Mg2PAs3 [Cmc21, no. 36] was studied in PET-MAD-S 1.6 (machine-learned potential), where its Voigt–Reuss–Hill shear modulus equals 22.53 GPa, its E_VRH equals 59.40 GPa, its νH equals 0.318, its longitudinal acoustic velocity (polycrystalline average) equals 4.931 km s⁻¹, its vt (polycrystal) equals 2.546 km s⁻¹ and its Debye temperature derived from elastic moduli equals 293.2 K.
Within GGA-PBEsol, MnFePtNi [Pmmm] (at 1.5 GPa) is found to have a cell length a of 3.634 Å, a b lattice parameter of 3.656 Å, a cell length c of 3.686 Å, a mass density of 12.36 g/cm³, an average nearest-neighbor distance of 2.577 Å and a shortest Pt–X distance (X in the first shell) of 2.577 Å.
Within GGA-PBEsol, Ag4Cl2IBr [Ama2, no. 40] is found to have a directionally averaged hole effective mass (harmonic mean) of 0.523 m_0 and a total energy with respect to the I-4-ordered phase of 7.253 meV per atom.
Mg4CdHgS6 [P2/m, no. 10] was studied in HSE, where its mass density equals 4.476 g/cm³, its average nearest-neighbor distance equals 2.628 Å, its cell length a equals 6.488 Å, its b lattice parameter equals 3.748 Å, its cell length c equals 9.195 Å and its conventional-cell β equals 90.09 °.
Within SevenNet-l3i5+D3(BJ) (machine-learned potential), NaScTi2O6 [R3] is found to have an elastic tensor component C44 of 38.95 GPa, a νH of 0.332, a longitudinal acoustic velocity (polycrystalline average) of 7.240 km s⁻¹, a vt (polycrystal) of 3.633 km s⁻¹ and a Debye temperature derived from elastic moduli of 545.2 K.
As measured, unstrained FePt3 (Pm-3m) has an ordered moment of 3.3 μB (for Fe, neutron diffraction). FePt3 [I4/mmm] (+0.75% biaxial strain in the (001) plane) was studied in HSE, where its average DOS within approximately ±0.2 eV of the Fermi level equals 0.569 states/eV per atom, its degree of spin polarisation around EF equals -38.50 % and its largest atomic spin magnetic moment equals 3.737 μB.
Within r²SCAN, Cu2CdGeS2Te2 [Ama2] is found to have a distance from Ge to its farthest first-shell neighbor of 2.596 Å.
Pb3SnS4 [C2/m, no. 12] (C2/m ordering, 46% unlike pairs) was studied in r²SCAN, where its atomic volume equals 26.2 Å3/atom.
Within r²SCAN, CuTa2O6 (copper(II) tantalate) [Cmmm, no. 65] is found to have a cell length a of 6.583 Å, a b lattice parameter of 6.876 Å, a cell length c of 9.179 Å, a mass density of 8.335 g/cm³ and an average nearest-neighbor distance of 1.951 Å.
Within r2SCAN+D4, LuAu2 [P6/mmm, no. 191] ([0001] axis strained uniaxially by +2.4%) (remark: doubtful) is found to have a strain energy per atom of 4.246 meV per atom.
YScAu2Ge2 [P3m1, no. 156] was studied in PET-MAD-S 1.6 (machine-learned potential), where its lowest optical phonon frequency at Γ (imaginary shown as negative) equals 70.43 cm^-1.
Within PBEsol+DMFT, BaMg2LaFe [P4/mmm, no. 123] (ε_biax = +1% in the (001) plane) is found to have a largest paramagnetic-state d-shell local moment at long times of 0.565 μB, a largest equal-time local magnetic moment of any d shell of 1.781 μB and a quasiparticle mass renormalization of 1.322.
CrAl2Mo2C5 [R3m, no. 160] was studied in SevenNet-0 (machine-learned potential) (remark: without LO-TO splitting), where its highest phonon wavenumber at q = 0 (without LO–TO splitting) equals 714 cm^-1.
Within GGA-PBEsol, UCdO4 [R-3m] (+3% biaxial strain in the (0001) plane) (remark: doubtful) is found to have a conduction-band effective mass of 3.98 m_0.
A freestanding sheet of WReSeS3 was studied in DFT-LDA (remark: doubtful), where its electron work function equals 4.39 eV.
Within r²SCAN, BiScCl6 [R-3, no. 148] is found to have a Debye temperature derived from elastic moduli of 234.8 K.
Within GGA-PBEsol, Mo2Si [P-62m] (on the lattice of Fe2Si) is found to have an average DOS within approximately ±0.2 eV of the Fermi level of 0.479 states/eV per atom.
Within GGA-PBEsol, Sn3Zn4SeTe6 [C2/m, no. 12] is found to have an enthalpy of formation of -0.22 eV per atom.
Within GGA-PBEsol, Hf3TaAl2C2 [P-6m2, no. 187] is found to have an average DOS within approximately ±0.4 eV of the Fermi level of 0.320 states/eV per atom and a total energy with respect to the P3m1-ordered phase of 0.983 meV per atom.
Within PET-MAD-S 1.6 (machine-learned potential), CaCu4P2 [R-3m, no. 166] (remark: without LO-TO splitting) is found to have a highest phonon wavenumber at q = 0 (without LO–TO splitting) of 280 cm^-1.
Within r2SCAN+rVV10, Ga6AlPSb6 [Imm2, no. 44] (ε_biax = -1% in the (001) plane) is found to have a directionally averaged hole effective mass (harmonic mean) of 0.186 m_0, a strain energy per atom of 1.709 meV per atom and a ⟨σ∥⟩ (tension positive) of -1.024 GPa.
Sr4AuZn3 [Pmm2, no. 25] (-3% (001) biaxial strain, out-of-plane dimension fixed) was studied in vdW-DF-C09, where its theoretical bandgap equals 0.00 eV.
CoSe2 [C2/m] (at 6 GPa) was studied in r²SCAN, where its average DOS within approximately ±0.2 eV of the Fermi level equals 0.272 states/eV per atom.
Within PET-OMat-S (machine-learned potential), U2Rh2Ga [P4/mbm] is found to have an atomic volume of 19.7 Å3/atom.